Simulation summary

- HfWTi2O8 (space group Pmm2, orthorhombic), substitutional In impurity at the Ti site (site 1 of 2), 1 of 4 replaced: DFT-r2SCAN (remark: doubtful: the cells may differ in a second way, such as a distortion that only some of them made, so their differences needn't come from the stated change) DOS within ~0.4 eV of EF 0.098 states/eV per atom
- Sb2SeTe2 (space group R3m), sheet, 2 layers: r2SCAN+D4 (remark: doubtful) E_vac − E_VBM 4.87 eV
- Na2MoO4 (space group I41/amd), N substituting for O, 1 in 16: DFT-PBEsol energy of substitution 5.26 eV
- zinc blende GaN(110) slab, film 8.0 angstroms in thickness: DFT-PBEsol conduction band minimum below the vacuum level 4.27 eV [expt.: GaN (P63mc): electron affinity 4.1 eV]
- RbLaF4 (space group R-3m): PBEsol+D3(BJ) VRH shear modulus G 25.47 GPa, VRH-averaged elastic modulus E 65.42 GPa, elastic stiffness coefficient c11 97.72 GPa, elastic stiffness coefficient c12 44.20 GPa, elastic stiffness coefficient c13 27.88 GPa
- CaBe2Ge2(100) slab (space group P4/nmm, tetragonal), film 6.0 angstroms in thickness: DFT (LDA) DOS within ~0.2 eV of EF 0.397 states/eV per atom
- TaVO5(010) slab (space group P21/m, monoclinic), film 9.3 angstroms in thickness: DFT-PBEsol surface energy γ 0.71 J/m^2
- Na3Li5Se4 (space group P-43m, cubic): MACE-MPA-0 (machine-learned potential) bulk elastic modulus 29 GPa
- Zr2GeSiO8 (space group I-4), neutral O interstitial, 24-atom cell, from the pure elements: DFT-PBE (remark: doubtful: it includes the strain energy of another functional's geometry) E_f 2.84 eV
- Mg3Hg2S2Te3 (space group Cm): DFT-r2SCAN electron band mass 0.18 m₀
- Ta2Nb3TiC6 (space group Pm, monoclinic): DFT-PBE DOS within ~0.4 eV of EF 0.343 states/eV per atom
- PbGeSi (space group Cm, monoclinic): DFT-PBEsol volume per atom 26.9 Å³ per atom
- Ga2CO (space group P3m1): MACE-MPA-0 (machine-learned potential) E_form -0.51 eV per atom
- W2Ni(101) slab (space group I4/mmm, tetragonal), film 8.9 angstroms in thickness: DFT-PBEsol electron work function 4.08 eV
- Hf2ZrS3Se3, neutral missing Se atom (next to 1 Hf and 2 Zr) in a sheet, 27-atom host supercell: DFT-PBEsol (remark: doubtful) net μ_spin per cell 0.222 μB, max. atomic spin moment ms 0.078 μB
- HfZrNb2O8 (space group I-42m, tetragonal): WC (remark: doubtful: it includes the strain energy of another functional's geometry) mixing enthalpy with respect to P-4m2 HfNbO4 and P-4m2 ZrNbO4 -0.019 meV atom⁻¹
- GaP: DFT-r2SCAN volume per atom 20.6 Å³ per atom [expt.: volume 20.24 Å³/atom (diffraction)]
- Cu2HgZn(110) slab (space group Pmmm, orthorhombic), film 8.6 angstroms in thickness: PET-MAD-S 1.6 (machine-learned potential) surface energy γ 0.94 J/m^2
- Bi4Te3Se3, two-dimensional crystal: RPBE+D3 conduction band minimum below the vacuum level 4.66 eV
- MgZn2Te3(11-20) slab (space group P3m1, trigonal), film 8.7 angstroms in thickness: SCAN conduction band minimum below the vacuum level 3.25 eV
- ThCr2Si2-type BaNi2As2(101) slab, film 3.8 angstroms in thickness: DFT-PBEsol electron work function 4.37 eV
- MgSn2O3 (space group P21/m), neutral Mg-on-Sn antisite (site 1 of 2), 24-atom cell: r2SCANh calculated maximum gap around the Fermi energy 2.235 eV, calculated E_LUMO − E_HOMO 2.235 eV
- In2GaP3 (space group I-4m2), (100) surface, 6.1 Å film: PET-OMAD-S (machine-learned potential) surface energy γ 0.78 J/m^2
- GaAl2P2As (space group Imm2, orthorhombic): DFT-PBE calculated VBM–CBM gap 1.49 eV
- GaScN2 (space group P4/mmm, tetragonal): MACE-MPA-0 (machine-learned potential) volume per atom 10.8 Å³ per atom
- Cu2Sb-type MnAlGe(100) slab, film 9.6 angstroms in thickness: DFT-PBEsol magnetic moment per atom 0.74 μ_B/atom
- GaAl3N4 (space group Cm, monoclinic): DFT-PBEsol smallest interatomic separation 1.885 Å
- MgGa2O4 (space group R3m, rhombohedral), neutral missing Mg atom (4-fold site), 28-atom simulation cell, with respect to the elemental phases: DFT-PBE (remark: doubtful: it includes the strain energy of another functional's geometry) E_f 8.75 eV
- In2Al2As3Sb (space group R3m, rhombohedral), neutral missing Sb atom, 32-atom host supercell: DFT-PBEsol average nearest-neighbor outward relaxation at the defect site -0.276 Å, largest displacement of a host atom 0.521 Å
- SnSiGe2 (space group R3m): WC E_form 0.08 eV per atom
- HfTiO4 (space group P21/m, monoclinic), neutral missing Hf atom, 24-atom host supercell: DFT-PBEsol average nearest-neighbor outward relaxation at the defect site -0.119 Å, largest displacement of a host atom 0.949 Å
- ZrTiSn2S8 (space group P2, monoclinic): MACE-MPA-0+D3(BJ) (machine-learned potential) E_form -0.98 eV per atom